Computed values

[DFT-PBEsol] Al3CuSc2 [R-3m]: E_f = -0.5 eV per atom
[r²SCAN+rVV10] AlGeTe3 [P-31m]: bulk modulus K = 29 GPa
[r²SCAN+U] VScO3 (121) [Pnma] (remark: with the H2O split): E_ads(H2O) on a metal or metalloid ion = -1.58 eV, adsorption energy difference (CO minus H2O) at a metal or metalloid cation site = 0.75 eV
[DFT (r2SCAN)] Ta9VO25 [I-4]: mean atomic volume = 14 Å³ per atom
[r²SCAN+rVV10] BiCuSr [P63/mmc]: elongation of the equilibrium crystal habit = 1, ECS flatness = 1.04, Wulff area ratio A_{hkl}/A_total for the dominant form = 48 %, Wulff-averaged surface energy = 0.82 J/m2, formation energy E_f of 5 nm NPs = -0.467 eV per atom, Wulff shape sphericity Ψ = 0.96
[DFT-PBEsol] InTi2N MAX phase: Wulff-averaged surface energy = 1.798 J/m2, Wulff area ratio A_{hkl}/A_total for the dominant form = 41 %, ECS flatness = 1, elongation of the equilibrium crystal habit = 1.23, Wulff shape sphericity Ψ = 0.93, formation energy E_f of 5 nm NPs = -1.011 eV per atom
[hybrid DFT (HSE06)] SnTi4O10 [P-1]: calculated smallest direct band-gap energy Eg,dir = 3.45 eV, calculated electronic band gap Eg with SOC included = 3.45 eV
[DFT (r2SCAN)] A15 Mo3Si (100): γ_surf = 2.8 J/m2
[DFT-PBEsol] wurtzite GaP [P63mc]: density ρ = 4.16 g/cm³, energy above the lowest-energy combination of other phases = 8 meV atom⁻¹; vs measured: GaP (zincblende, F-43m): density = 4.13 g/cm³ (300 K)
[DFT-PBEsol] Sm4BaSi3O12Se [P63]: f → unoccupied band transition energy within Hubbard-I = 7.3 eV
[hybrid DFT (HSE06)] 6H-SiC: minimum vertical separation between the two lowest conduction bands near the CBM (HSE06, up to 5 eV) = 0.00 eV
[DFT (r2SCAN)] Zn2Na3SbO6 [C2/m]: modulus of rigidity = 63 GPa, E-modulus = 159 GPa
[RPBE] AlTi2Ge3 (001) [Amm2]: adsorption energy of intact N2 (RPBE) = -0.18 eV
[DFT (r2SCAN)] ScAsS (211) [Pnma]: γ_surf = 0.6 J/m2
[DFT (r2SCAN)] Ce2NiRu [P21/c]: E_f = -0.3 eV per atom
[DFT (r2SCAN)] FeCaSi [P4/nmm]: elongation of the equilibrium crystal habit = 1, ECS flatness = 2.148, Wulff area ratio A_{hkl}/A_total for the dominant form = 53 %, Wulff-averaged surface energy = 0.81 J/m2, formation energy E_f of 5 nm NPs = -0.219 eV per atom
[TASK] SnTiO4 [Cmmm]: calculated offset of the lowest direct gap above the band gap from the TASK meta-GGA = 0.00 eV
[DFT (r2SCAN)] Cr8O21 [P-1]: highest magnetic moment on any atom = 2.17 Bohr magnetons, magnetisation μ0M = 0.00 T, ferromagnetic stabilization energy relative to the lowest competing magnetic order = -27 meV per magnetic atom
[DFT (r2SCAN)] TaHfSe4 (100) [C2/m]: energy of hydrogen adsorption with the regularized-restored SCAN (r²SCAN) functional = 0.73 eV, energy of chlorine adsorption with the regularized-restored SCAN (r²SCAN) functional = 1.02 eV, r2SCAN-calculated ΔΔE_ads(H − Cl) = -0.29 eV
[r²SCAN+rVV10] Bi10Se3 [R-3m], (0001) surface: γ_surf = 0.3 J/m2
[DFT (r2SCAN)] GaAu15Ag20 [Pmm2], dilute solid solution of gallium (remark: with the Ga on Ag): dopant heat of solution ΔH_sol = -0.02 eV, dopant solution energy at the solubility limit = 0.30 eV, impurity relaxation volume Ω_rel = -1.4 Å^3, solute-vacancy binding energy = 0.17 eV
[DFT (r2SCAN)] Sc4PdZn3 [P4/mmm], (104) surface: r2SCAN E_ads(H2S, molecular) = -0.91 eV
[DFT (r2SCAN)] Nb2HfUC4 [P2/m], neutral v_C defect: change in net spin moment caused by a single vacancy = 2.05 Bohr magnetons
[DFT (r2SCAN)] ordered Ga0.5Al1.5O3 [R-3]: E_f = -3.0 eV per atom
[r²SCAN+rVV10] Sc3SiTe2 [P-3m1], (01-12) surface: γ_surf = 0.8 J/m2
[hybrid DFT (HSE06)] Ti3Pb2O8 [C2/m]: net magnetization = 0.0 Bohr magnetons per atom
[rev-vdW-DF2] Zr3Te2 [I4/mmm]: elongation of the equilibrium crystal habit = 1, ECS flatness = 4.39, Wulff area ratio A_{hkl}/A_total for the dominant form = 67 %, Wulff-averaged surface energy = 0.51 J/m2, formation energy E_f of 5 nm NPs = -0.591 eV per atom, Wulff shape sphericity Ψ = 0.66
[a hybrid's calculation of manganese's light (HSE06 ΔSCF on r²SCAN+U's structure, scaled to measurement)] post-perovskite SnCaO3: Mn²⁺ emission energy = 1.963 eV
[r²SCAN+rVV10] SnCa3Se4 [Pm-3m]: density ρ = 4.42 g/cm³, cohesion energy = 4.47 eV per atom
[DFT (r2SCAN)] Ni16Co13 [I-43m]: net magnetization = 1.2 Bohr magnetons per atom
[DFT (r2SCAN)] Ru4TaSc3 (213) [I4/mmm]: γ_surf = 2.5 J/m2
[hybrid DFT (HSE06)] SnNa3F7 [Cm]: calculated energy gap = 6.9 eV